First-principles data

## Heusler Ru2TiSn (space group #225)
optB86b-vdW results
volume: 15.3 Å³/atom

## chalcopyrite CdSiAs2 (space group I-42d)
BLYP results
volume: 26.2 Å³/atom

## monoclinic B3 Ba6 S12 Sb1 (space group #14)
BEEF-vdW results
volume: 26.8 Å³/atom
experiment: volume = 25.59 Å³/atom (293 K, diffraction)

## trigonal bismuth telluride iodide (space group #156)
r²SCAN+D3 results
volume: 38.6 Å³/atom